First-principles data

We ran rigid-ion Morse (force field) on Sr3Zr2SnO9 in Cmmm, No. 65 and found that its average volume per atom is 14.1 A^3/atom.
We ran DFT (PBEsol) on GeCSn14 in F-43m, No. 216 and found that its average volume per atom is 31.1 A^3/atom.
When Lu2AlGaB8 in Amm2, No. 38 is calculated with DFT (PBEsol), the average volume per atom is 9.8 A^3/atom.
When A15 Nb3In is calculated with r2SCAN meta-GGA, the average volume per atom is 18.7 A^3/atom. Experimentally, it has a volume of 18.64 Å³/atom (diffraction).
We ran r2SCAN meta-GGA on BaSrZr2O6 in I-42m, No. 121 and found that its average volume per atom is 14.4 A^3/atom.
When ZrSnS2Se2 in Pm, No. 6 is calculated with PBE+D3(BJ), the average volume per atom is 23.9 A^3/atom.
We ran MACE-MPA-0 (machine-learned potential) on MgZn4S3O2 in Imm2, No. 44 and found that its average volume per atom is 16.9 A^3/atom.
When AgAlTe2 in I-42d is calculated with DFT (PBE), the average volume per atom is 31.4 A^3/atom. As measured, AgAlTe2 (I-42d) has a volume of 29.31 Å³/atom (diffraction).